{"formula": "wurtzite CdSe", "case": "[0001] axis strained by +1%, remaining dimensions unchanged", "xc": "GGA-PBE", "elastic strain energy [meV atom⁻¹]": 0.463, "uniaxial stress (tension positive) [GPa]": 0.724}
{"formula": "AgCuSnSe₃", "sg": "Cm", "case": "-1.5% strain applied along the [100] axis", "xc": "PBE+D3", "volume [A^3/atom]": 25.3}
{"formula": "Na₂TaNbO₆", "sg": "R3̄", "xc": "DFT-LDA", "remark": "doubtful", "orientationally averaged effective hole mass (harmonic average) [mₑ]": 3.759}
{"formula": "CuBiSCl₂", "sg": "Cmcm", "case": "-1% strain applied along the [100] axis", "xc": "PBE+D3(BJ)", "effective mass of electrons [mₑ]": 0.44}
{"formula": "ZrVCoSi₂", "sg": "I4̄m2", "xc": "SevenNet-0 (machine-learned potential)", "heat of formation [eV/atom]": -0.71}
{"formula": "InPO₄", "sg": "Pnma", "xc": "DFT-LDA", "effective mass of electrons [mₑ]": 0.41}
{"formula": "YLaSiGeO7", "sg": "P1", "case": "+2.4% biaxial strain in the (010) plane", "xc": "GGA-PBEsol", "longest La bond length in the first coordination shell [angstrom]": 2.557, "ε⊥ (normal to the (010) plane) [%]": -2.312}
{"formula": "ordered PbTe₀.₅S₀.₅", "sg": "Cm", "xc": "DFT-LDA", "volume [A^3/atom]": 28.9}
{"formula": "WAsI", "sg": "Pm", "case": "(001) in-plane biaxial strain of -1.5%", "xc": "r2SCAN+D3(BJ)", "volume [A^3/atom]": 23.0}
{"formula": "zinc-blende ZnS", "sg": "F-43m", "xc": "GGA-PBEsol", "heat of formation [eV/atom]": -0.82, "expt.": "formation enthalpy -206 kJ/mol, or -1.068 eV/atom (sphalerite, 298 K)"}
{"formula": "Pt₃Sn₇", "sg": "Im3̄m", "xc": "revTPSS", "remark": "doubtful: it includes the strain energy of another functional's geometry", "heat of formation [eV/atom]": -0.37}
{"formula": "PbBrI", "sg": "R3m", "case": "+2.4% biaxial strain in the (0001) plane, other dimensions held", "xc": "optB88-vdW", "elastic strain energy [meV atom⁻¹]": 5.255, "mean in-plane normal stress in the tension-positive convention [GPa]": 0.821}
{"formula": "MoS₂", "case": "nanosheet", "xc": "DFT-LDA", "ionization energy [eV]": 6.10}
{"formula": "GaAlSe3", "sg": "Cm", "xc": "GGA-PBEsol", "volume [A^3/atom]": 22.1}
{"formula": "Sr2SnZrO6", "sg": "Fm-3m", "xc": "r²SCAN", "volume [A^3/atom]": 13.9}
{"formula": "ordered IrGe₀.₂₅Si₀.₇₅", "sg": "R3", "xc": "vdW-DF-cx", "remark": "doubtful", "density of electronic states g(E) within roughly 0.2 eV on either side of the Fermi level [states/eV per atom]": 0.104}
{"formula": "TlI-type AgCl", "xc": "GGA-PBEsol", "heat of formation [eV/atom]": -0.40, "expt.": "AgCl (Fm-3m): formation enthalpy -127 kJ/mol (298.15 K)"}
{"formula": "BiSbTe₃", "sg": "R3m", "case": "+0.75% strain applied along the [112̄0] axis", "xc": "PBE+D3(BJ)", "remark": "doubtful: the gap is so narrow that the bands may be crossed or inverted", "calculated band gap [eV]": 0.06}
{"formula": "SrAl₂GeO₆", "sg": "P4/mmm", "case": "under 2 GPa pressure", "xc": "MACE-MPA-0 (machine-learned potential)", "volume [A^3/atom]": 10.6}
{"formula": "Ti₃Nb₂Al₁₁", "sg": "P4mm", "xc": "PET-MAD-S 1.6 (machine-learned potential)", "bulk modulus [GPa]": 108}
{"formula": "Pb₃SnSe₄", "sg": "P4mm", "xc": "rev-vdW-DF2", "density [g/cm^3]": 7.776, "mean nearest-neighbour distance [angstrom]": 2.962, "cell parameter a [angstrom]": 5.265, "c-axis lattice parameter [angstrom]": 8.136, "⟨d⟩ from the Se site to its 4 NNs [angstrom]": 2.975}
{"formula": "Mo₄AlS₈", "sg": "F4̄3m", "case": "(001) in-plane biaxial strain of +0.75%", "xc": "GGA-PBEsol", "volume [A^3/atom]": 17.5, "expt.": "unstrained Mo4AlS8 (F-43m): volume 17.65 Å³/atom (diffraction)"}
{"formula": "PbCdS₂", "sg": "P4/mmm", "case": "under 3 GPa pressure", "xc": "GGA-PBE", "cell parameter a [angstrom]": 4.014, "c-axis lattice parameter [angstrom]": 5.670, "density [g/cm^3]": 6.976, "mean nearest-neighbour distance [angstrom]": 2.835, "shortest Cd–X distance (X in the first shell) [angstrom]": 2.835, "longest Cd bond length in the first coordination shell [angstrom]": 2.838}
{"formula": "Fe3CoNi2", "sg": "C2/m", "case": "+2% uniaxial strain along [001]", "xc": "GGA-PBE", "density of electronic states g(E) within roughly 0.2 eV on either side of the Fermi level [states/eV per atom]": 0.904, "spin polarization around the Fermi energy [%]": -60.64, "maximum atom-resolved spin moment [μB]": 2.631, "elastic strain energy [meV atom⁻¹]": 2.818, "uniaxial stress (tension positive) [GPa]": 3.688}